DFT results

* CuHgBeS3 in Imm2, no. 44: r2SCAN E_f -0.49 eV atom⁻¹
* Rh4Sb4SeS3 in R3, no. 146, (0001) in-plane biaxial strain of +1.5%: SevenNet-l3i5 (machine-learned potential) V/N 19.5 Å3/atom
* GaFeV in I4mm, no. 107: HSE06 Debye temperature Θ_D from the average sound velocity 441.3 K
* Pb7S3SeTe3 in R3m, no. 160, (10-10) in-plane biaxial strain of -1.5%: r2SCAN c lattice constant 74.44 Å, ρ 7.972 g/cc, mean nearest-neighbour (NN) spacing 3.072 Å, shortest S nearest-neighbour distance 2.978 Å, maximum distance from S to its first-shell neighbors 3.043 Å, strain perpendicular to the (10-10) plane 1.375 %
* Al2Co8TiW in P3m1, no. 156: PBEsol+DMFT max. long-lived d moment (PM state) 0.372 μ_B, maximum instantaneous local moment of a d shell 1.611 μ_B, quasiparticle mass renormalization 1.482
* YbLiTe2 in R-3m, no. 166: PBEsol static k value 19.9
* B2 FeRh in Pm-3m: r2SCAN electronic DOS in a window of about ±0.2 eV centered on the Fermi energy 0.848 states/eV per atom, ⟨v_F⟩ 3.246 10⁵ m/s, DOS spin polarization near E_F -82.04 %, arithmetic mean of the Voigt and Reuss shear moduli 86.51 GPa, VRH Young's modulus 229.6 GPa, C11 306.4 GPa [measured: Young's modulus = 170 GPa (measured Young's modulus)]
* wolframite TaInO4 in P2/c, no. 13, (010) in-plane biaxial strain of -1%: r2SCAN calculated VBM–CBM gap 4.28 eV
* Al3Pd2Y in P6/mmm, no. 191: rev-vdW-DF2 E_f -0.86 eV atom⁻¹
* CoCa8 in Fm-3m, no. 225, uniaxial strain ε = +0.75% along [110]: PET-OMAD-S (machine-learned potential) strain energy 0.205 meV atom⁻¹, longitudinal stress in uniaxial tension (+) or compression (−) 0.239 GPa
* Hg2Cd2MgSe5 in C2/m, no. 12: PET-OMAD-S (machine-learned potential) V/N 22.2 Å3/atom
* Al2ScGeNO in R-3m, no. 166: PBEsol electronic DOS in a window of about ±0.4 eV centered on the Fermi energy 0.474 states/eV per atom
* MgLiRbSe2 in I-4m2, no. 119: HSE06 calculated VBM–CBM gap 3.56 eV
* AlIrZrBa in F-43m, no. 216: MACE-MPA-0 (machine-learned potential) (remark: doubtful: the cell is unstable against strain in DFT) C11 137.5 GPa, C12 100.7 GPa, C44 -29.68 GPa
* AlBN2 in P3m1, no. 156: DD-PBE0 calculated direct gap E_g,dir 6.810 eV
* Ir3CuAl4 in P2/m, on the lattice of Co3CuAl4: r2SCAN mean nearest-neighbour (NN) spacing 2.463 Å, mean first-shell distance ⟨R⟩ for the Ir site 2.583 Å
* CdSnP2 in P-4m2: PBEsol C44 39.25 GPa, Poisson's ratio (Voigt–Reuss–Hill average) 0.304, polycrystalline longitudinal sound velocity 4.627 km/s, polycrystalline transverse sound velocity 2.453 km/s, Debye temperature Θ_D from the average sound velocity 278.8 K [measured: CdSnP2 (chalcopyrite, I-42d): Debye temperature = 264 K]
* Al8P5As3 in Amm2, no. 38, ordered Amm2 structure with 38% unlike-atom pairs: PBEsol E_f -0.52 eV atom⁻¹
* LiNbO3-type SnZnO3: DSH calculated direct gap E_g,dir 4.097 eV [measured: band gap = 3.4 eV]
* Cu5NiPt4 in C2/m, no. 12: r2SCAN electronic DOS in a window of about ±0.2 eV centered on the Fermi energy 0.584 states/eV per atom, DOS spin polarization near E_F -28.80 %, largest local magnetic moment (spin contribution) 0.992 μ_B
* Au4CaP2 in R-3m, no. 166: SOGGA electronic DOS in a window of about ±0.2 eV centered on the Fermi energy 0.200 states/eV per atom
* Ni3Au2CuSn2 in Pm: HSE06 electronic DOS in a window of about ±0.2 eV centered on the Fermi energy 0.339 states/eV per atom
* SnGe2Si3N8 in Cc, no. 9: PBEsol E_f -0.59 eV atom⁻¹
* GaAlCuLiSe4 in C2, no. 5: r2SCANh calculated VBM–CBM gap 1.91 eV